Simulation summary

CsSiN (P4/nmm, #129); PBEsol; volume: 30.6 Å3/atom
Si7C5Ge2 (R3m), at 2 GPa; LDA; volume: 12.6 Å3/atom
Al2NbW5 (Cmmm); r²SCAN; volume: 15.9 Å3/atom
Ac2HfN2S2 (I4/mmm); HSE06; volume: 19.9 Å3/atom
CrRhAu intermetallic (P4/nmm, #129); PBEsol+DMFT (remark: not the ground state); long-time d-shell moment in the paramagnet (maximum over sites): 1.903 μ_B; largest instantaneous d-electron local moment: 2.752 μ_B; quasiparticle mass renormalization: 2.857
CrVTiN3 (chromium vanadium titanium nitride) (P3m1, #156); WC (remark: not the ground state); electronic DOS in a window of about ±0.2 eV centered on the Fermi energy: 0.496 states/eV per atom; spin polarization near EF: -3.77 %; largest local magnetic moment (spin contribution): 1.988 μ_B
CuGaO2 (copper(I) gallium oxide) (Pna21, #33), biaxial ε∥ = -2.4%, (010) plane; GLLB-SC; calculated direct gap Eg,dir: 0.801 eV; vs observed: unstrained CuGaO2 (Pna21): band gap = 1.47 eV (powder, diffuse reflectance absorption edge)
Zr2SnSSe5 (Cm, #8), +1.6% (001) biaxial strain, out-of-plane dimension fixed; rev-vdW-DF2; total energy per atom referenced to zero strain: 4.527 meV atom⁻¹; average of the two in-plane principal stresses (tension taken as positive): 1.805 GPa
ordered BaS0.25Se0.75 (Cmmm, #65); TM; volume: 35.0 Å3/atom
NiCuGaAl intermetallic (F-43m, #216); r²SCAN; electronic DOS in a window of about ±0.2 eV centered on the Fermi energy: 0.218 states/eV per atom; Fermi velocity averaged over the Fermi surface: 11.01 10⁵ m/s
V6C3P (R3); MS0; calculated bandgap energy: 0.00 eV
Sc2SeTe2 (R3m, #160); rev-vdW-DF2 (remark: doubtful: the gap is so narrow that the bands may be inverted); effective mass of electrons: 0.47 m0
Hf2Sn3S2Se8 (P3m1), +3% biaxial strain in the (0001) plane; HSE06+D3; calculated bandgap energy: 1.42 eV
PbIn2O4 (lead indium oxide) (Fd-3m, #227); MACE-MPA-0 (machine-learned potential); E_form: -1.57 eV atom⁻¹
Mg5ZnS4Te2 (P3m1, #156); MACE-MPA-0+D3(BJ) (machine-learned potential); E_form: -1.10 eV atom⁻¹
As2S2Te (R3m, #160); rev-vdW-DF2; density ρ: 4.990 g/cm^3; mean nearest-neighbour distance: 2.665 Å; cell length a: 3.786 Å; cell parameter along the c axis: 27.48 Å; mean distance d_avg of the 6 nearest atoms from the As site: 2.693 Å
BaTiSe3 (barium titanium selenide) (P63/mmc, #194), -2% axial strain in the [0001] direction; PBEsol+DMFT; long-time d-shell moment in the paramagnet (maximum over sites): 0.070 μ_B; largest instantaneous d-electron local moment: 1.475 μ_B; quasiparticle mass renormalization: 1.051
Pt4AuNi5 intermetallic (P4/mmm, #123); PET-OMat-S (machine-learned potential); E_form: -0.06 eV atom⁻¹
RbIrS2 (P-3m1); MACE-MPA-0+D3(BJ) (machine-learned potential); K0: 79 GPa
BaAg2MnS4 (I222), +0.75% shear strain between [001] and [100]; r²SCAN; electronic DOS in a window of about ±0.2 eV centered on the Fermi energy: 0.352 states/eV per atom; spin polarization near EF: 77.90 %; largest local magnetic moment (spin contribution): 3.267 μ_B
Na2HCl (P4/mmm, #123); rVV10; effective mass of electrons: 0.43 m0
ordered Ga2S0.5Se2.5 (C2/m, #12), in the In4SSe5 lattice; r2SCAN-L; electronic DOS in a window of about ±0.2 eV centered on the Fermi energy: 0.110 states/eV per atom
Ru3Ni2Al5 intermetallic (P2/m, #10), biaxial ε∥ = -0.75%, (001) plane; AM05; electronic DOS in a window of about ±0.2 eV centered on the Fermi energy: 0.247 states/eV per atom
PdSi3P4 (I-42m, #121); r²SCAN; cell length a: 5.259 Å; cell parameter along the c axis: 10.53 Å; density ρ: 3.588 g/cm^3; mean nearest-neighbour distance: 2.261 Å